Simulation summary

* δ-WN [P$\bar{6}$m2]: DFT-PBE volume 10.3 Å³/atom [expt.: volume 10.23 Å³/atom (diffraction)]
* triclinic Mg2 N5 P3 Si4 Zn2 [P1], uniaxial strain ε = +2% along [100]: DFT-PBE volume 14.0 Å³/atom
* monoclinic C1 Si1 Sn1 [C2/m]: DFT-PBEsol formation energy 0.47 eV/atom
* hexagonal S2 Sn1 Zn1 [P$\bar{6}$m2], under 1.5 GPa pressure: rev-vdW-DF2 computed band gap 0.20 eV
* wurtzite AlN [P6$_{3}$mc], uniaxial strain ε = +3.6% along [11$\bar{2}$0]: HSE06@PBE computed band gap 5.10 eV [expt.: unstrained AlN (wurtzite, P63mc): band gap 6.2 eV (300 K, direct)]
* tetragonal Br8 Ca5 Cl2 [P4/n], cell parameters taken from Sr$_{5}$Cl$_{2}$Br$_{8}$: HSE06@PBE computed band gap 5.44 eV
* cubic Pt1 Si1 Ti1 [F$\bar{4}$3m], ε$_{biax}$ = -1.6% in the (001) plane: PW91 energy relative to the unstrained cell 5.791 meV/atom, mean in-plane stress, positive in tension -3.187 GPa
* trigonal Au2 In6 Sn1 [P$\bar{3}$m1], ordered P3m1 structure with 33% unlike-atom pairs: DFT-PBE (remark: doubtful: it includes the strain energy of another functional's geometry) formation energy -0.10 eV/atom
* cubic La1 Sm1 [Pm$\bar{3}$m]: DFT-PBEsol magnetic moment 3.45 μB/atom
* tetragonal K1 Mg1 Sb1 [P4/nmm], cell parameters taken from KMgBi: RPBE shear modulus (Hill average) 11.11 GPa, Young's modulus (Hill average) 25.97 GPa, elastic constant C11 39.65 GPa, elastic constant C12 3.36 GPa, elastic constant C13 6.43 GPa
* Pb2SiSe4 [P21/c]: HSE06@PBE computed band gap 2.02 eV
* orthorhombic Cr1 O12 Os1 W2 [Imm2]: DFT-PBE (remark: doubtful: it includes the strain energy of another functional's geometry) formation energy -1.64 eV/atom
* trigonal C1 Hf5 N5 Ta1 [P3m1]: PET-OMAD-S (machine-learned potential) elastic constant C44 197.8 GPa, Poisson's ratio (Hill average) 0.259, longitudinal speed of sound in a polycrystal 5.726 km/s, transverse speed of sound in a polycrystal 3.266 km/s, elastic Debye temperature 480.8 K
* rhombohedral Gd1 O1 P1 Zn1 [R$\bar{3}$m]: DFT-PBE largest spin moment on one atom 6.880 μB
* monoclinic Ge1 O7 Si1 Y2 [Cm], ε$_{biax}$ = +0.5% in the (010) plane: SevenNet-l3i5 (machine-learned potential) energy relative to the unstrained cell 0.439 meV/atom, mean in-plane stress, positive in tension 1.008 GPa
* tetragonal Al1 Fe2 Mn1 [I4/mmm], (100) plane strained biaxially by +1.5%, remaining dimensions unchanged: DFT (LDA) largest spin moment on one atom 2.098 μB
* cubic Ba1 Ca1 Fe1 Nb1 O6 [F$\bar{4}$3m]: DFT-PBE (remark: not the ground state; doubtful) largest spin moment on one atom 3.788 μB
* cubic Bi1 K1 O6 Ti2 [Fm$\bar{3}$m], under 8 GPa pressure: HSE06+D3(BJ)-ATM computed band gap 3.02 eV [expt.: K0.5Bi0.5TiO3 (alloy, P4mm) at ambient pressure: optical gap 3.01 eV (ceramic, direct-gap Tauc plot, UV-visible Tauc plot)]
* hexagonal Hg2 La1 [P6/mmm], ε$_{biax}$ = -2% in the (0001) plane: DFT-PBE lowest optical phonon at the zone centre (negative if imaginary) 40.60 cm⁻¹
* orthorhombic Au4 In3 Sn1 [Pmm2], (010) plane strained biaxially by +3%, remaining dimensions unchanged: revTPSS (remark: doubtful: the k-mesh, or the interpolation on it, may be too coarse) density of states within about 0.2 eV of the Fermi level 0.330 states/eV per atom
* cubic Ag2 S1 [Fm$\bar{3}$m]: MS2 volume 19.5 Å³/atom [expt.: Ag2 S1 (P21/c): volume 18.90 Å³/atom (diffraction)]
* natrite (Na$_{2}$CO$_{3}$), ε$_{biax}$ = +3.6% in the (100) plane: HSE06@PBE computed band gap 5.43 eV
* orthorhombic Fe1 Nb1 O4 [Cmmm]: PW91 (remark: not the ground state; doubtful) density of states within about 0.2 eV of the Fermi level 0.233 states/eV per atom, spin polarisation near the Fermi level -30.25 %
* monoclinic Nb1 O8 Ti3 [C2/m], ε$_{biax}$ = +2.4% in the (100) plane: DFT-PBEsol volume 10.9 Å³/atom
* tiemannite (HgSe), ε$_{biax}$ = -1.2% in the (001) plane: DFT-r2SCAN lowest optical phonon at the zone centre (negative if imaginary) 115.4 cm⁻¹
* orthorhombic Cu2 Fe1 Sn1 [Amm2], under 2 GPa pressure: DFT-PBE longest distance from Cu to its first shell of neighbours 2.948 Å, change in volume -1.731 %
* cubic Li2 O1 [Pn$\bar{3}$m]: DFT-PBEsol electron effective mass 0.54 m_e
* Y2CrSbO7 [Imma]: PBE+U lattice constant a 7.250 Å, lattice constant b 7.333 Å, lattice constant c 10.26 Å
* monoclinic Al1 Ga3 N4 [Cm], uniaxial strain ε = -1.2% along [001]: GFN1-xTB (tight binding) volume 12.7 Å³/atom
* WMoS4 [P-6m2], -3% biaxial strain in the (0001) plane: PBE+D3(BJ) (remark: without LO-TO splitting) highest zone-center phonon 478 cm-1
* rhombohedral Co1 Mn1 [R$\bar{3}$m]: DFT-PBEsol (remark: doubtful: the cells may be in different spin or electronic states, so their differences needn't come from the stated change) spin polarisation near the Fermi level -2.19 %
* NbW2Mo2 [Fmmm]: PET-MAD-S 1.6 (machine-learned potential) shear modulus (Hill average) 94.25 GPa, Young's modulus (Hill average) 241.8 GPa, Poisson's ratio (Hill average) 0.283, longitudinal speed of sound in a polycrystal 4.839 km/s, transverse speed of sound in a polycrystal 2.663 km/s, elastic Debye temperature 348.5 K